First-principles data

With rev-vdW-DF2, we obtain for Ti2Sn2S5Se3 (Pm) a cell volume per atom of 22 Å3/atom.
With PBEsol, we obtain for Cd4SeTe3 (R3m) (+2% biaxial strain in the (10-10) plane) a cell volume per atom of 33 Å3/atom.
With EAM (force field), we obtain for intermetallic FeCoAu (Pmm2, #25) a cell volume per atom of 13 Å3/atom.
With PET-MAD-S 1.6 (machine-learned potential), we obtain for Zn5Se2Te3 (R3m) a cell volume per atom of 26 Å3/atom.
With PBEsol, we obtain for intermetallic TaNbNi₂Al₄ (Cm, #8) (+1.5% (001) biaxial strain) a cell volume per atom of 15 Å3/atom.
With MACE-MPA-0 (machine-learned potential), we obtain for CdZnTe₂ (cadmium zinc telluride) (R3m, #160) (uniaxial [112̄0] strain of -1%) a cell volume per atom of 33 Å3/atom.
As measured, unstrained ZrO2 (P42/nmc) has a volume of 11.16 Å³/atom (diffraction). Calculations on tetragonal zirconium oxide (+1.5% (001) biaxial strain) with rigid-ion Morse (force field) (remark: doubtful) yield a cell volume per atom of 11 Å3/atom.
In experiments on unstrained Cs2O (R-3m), the volume is 33.10 Å³/atom (diffraction). With PBE, we obtain for cesium monoxide (R3̄m, #166) (-3% (0001) biaxial strain) a cell volume per atom of 38 Å3/atom.
Calculations on ZrTiNbN₃ (zirconium titanium niobium nitride) (P3m1, #156) with PET-OMat-S (machine-learned potential) yield a cell volume per atom of 11 Å3/atom.
As measured, unstrained Cs3TiF7 (P4/mbm) has a volume of 20.60 Å³/atom (diffraction). Calculations on Cs₃TiF₇ (cesium titanium fluoride) (P4/mbm, #127) (+2.4% (001) biaxial strain) with PET-MAD-S 1.6 (machine-learned potential) yield a cell volume per atom of 21 Å3/atom.
With revPBE+D3(BJ), we obtain for Al₂SeS (P6̄m2, #187) (+0.75% (0001) biaxial strain) a cell volume per atom of 22 Å3/atom.
Calculations on Ga2TeSe (P-3m1) (-0.75% uniaxial strain along [1-100]) with MACE-MPA-0+D3(BJ) (machine-learned potential) yield a cell volume per atom of 27 Å3/atom.
With MACE-MPA-0 (machine-learned potential), we obtain for Cd₅S₄Se (Immm, #71) a cell volume per atom of 21 Å3/atom.
With SevenNet-0 (machine-learned potential), we obtain for intermetallic Ir₂Cu (Fm3̄m, #225) a cell volume per atom of 15 Å3/atom.
With PET-OMAD-S (machine-learned potential), we obtain for TiZrN₂ (titanium zirconium nitride) (P6̄m2, #187) a cell volume per atom of 11 Å3/atom.
With r2SCAN, we obtain for Hg₄S₂SeTe (P3m1, #156) (20% unlike-species pairs, P3m1 ordering) a cell volume per atom of 29 Å3/atom.